* NbCoCu (Imma), +1.6% biaxial strain in the (001) plane, other dimensions held: DFT-r2SCAN electronic DOS in a window of about ±0.2 eV centered on the Fermi energy 1.019 states/eV per atom, spin polarization near EF 1.44 %, largest atomic spin magnetic moment 1.524 Bohr magnetons
* MnCsP (P4/nmm), nonmagnetic calculation: DFT-PBEsol atomic volume 30.0 Å³ per atom; vs lab value: MnCsP (P4/nmm): volume 26.67 Å³/atom (diffraction)
* FeCo2MnNi4 (P-4m2): DFT-PBEsol atomic volume 10.6 Å³ per atom
* HfPtS4, sheet, +1.5% biaxial strain in its plane: DFT-PBEsol average nearest-neighbor distance 2.435 Å, height difference Δz between the highest and lowest atoms 2.902 Å, shortest Hf nearest-neighbour distance 2.544 Å, longest Hf–neighbour distance in the first coordination sphere 2.549 Å
* Rb2CaH2Cl2 (P4/mmm): r2SCAN+rVV10 formation energy from the elements -1.48 eV atom⁻¹
* Sr2H3I (P-3m1), +2% uniaxial deformation along [1-100]: DFT-PBE (remark: without LO-TO splitting) maximum zone-center phonon frequency (no LO-TO splitting) 915 1/cm
* Na2O (sodium oxide) (Pn-3m): DFT-PBE elastic tensor component C11 25.83 GPa, elastic tensor component C12 31.09 GPa, elastic tensor component C44 14.12 GPa
* γ-TiCu (P4/nmm), +2.25% biaxial strain in the (001) plane, other dimensions held: PET-OMAD-S (machine-learned potential) energy difference ΔE with respect to the unstrained lattice 12.53 meV per atom, direction-averaged in-plane stress σip (positive for tension) 6.154 GPa
* ordered AlP0.5As0.5 (P3m1), [1-100]–[0001] shear strain: +3.6%: WC (remark: doubtful) electron band mass 0.32 m₀
* ZrNiCe2O6 (Fm-3m): DFT-r2SCAN largest atomic spin magnetic moment 1.603 Bohr magnetons
* In2NP (P-6m2): PBE+D3(BJ) density 5.427 g/cm3, average nearest-neighbor distance 2.325 Å, lattice constant a 4.027 Å, lattice parameter c 5.984 Å, average of the 3 shortest interatomic distances from the In site 2.325 Å
* Zr2PbSrO6 (Pmm2): DFT-PBEsol longest O–neighbour distance in the first coordination sphere 2.233 Å
* AgAuSb (P4/nmm): DFT (LDA) atomic volume 21.7 Å³ per atom
* ordered TlCl0.25Br0.75 (Cmmm): HSE06@PBE calculated direct gap Eg,dir 2.640 eV
* CdCl2 (P-4m2): DFT (LDA) (remark: doubtful: it relaxed to a cell whose proportions differ from the given one's by over 8%) total energy with respect to the R-3m structure 162.1 meV per atom
* ordered Ta0.6Nb0.4C (R-3m), -1% uniaxial deformation along [11-20]: RPBE electronic DOS in a window of about ±0.2 eV centered on the Fermi energy 0.323 states/eV per atom
* HfSc2SnO6 (P4/mmm), under an applied pressure of 6 GPa: DFT-PBE (remark: doubtful) hole effective mass (harmonic mean over directions) 1.147 m₀
* TaTiZr2Si8 (P2), [100]–[010] shear strain: +1.12%: DFT-PBEsol electronic DOS in a window of about ±0.4 eV centered on the Fermi energy 0.258 states/eV per atom, energy difference ΔE with respect to the unstrained lattice 0.525 meV per atom, shear stress σs 0.996 GPa
* YGaIn2N4 (Pm), under an applied pressure of 1.5 GPa: DFT-r2SCAN lattice constant a 5.494 Å, cell length b 3.506 Å, lattice parameter c 6.184 Å, density 6.193 g/cm3, average nearest-neighbor distance 2.066 Å, shortest Y nearest-neighbour distance 2.207 Å
* NiPb2N2 (I4/mmm): r2SCAN+rVV10 electronic DOS in a window of about ±0.2 eV centered on the Fermi energy 0.669 states/eV per atom
* In2GaAs3 (P3m1), +1.5% biaxial strain in the (0001) plane: DFT-HSE06 calculated direct gap Eg,dir 0.402 eV
* CsO (cesium peroxide) (Immm), +3% uniaxial deformation along [001], cell otherwise fixed: DFT-PBEsol lowest optical-branch frequency at the BZ center (negative for an imaginary mode) 68.61 1/cm, mean high-frequency relative permittivity 3.237, long-wavelength index of refraction (isotropic average) 1.799
* CsCl-type ZnMn: MS2 magnetization M 0.00 μB/atom
* Hf4CN (P2/c): DFT (LDA) atomic volume 15.3 Å³ per atom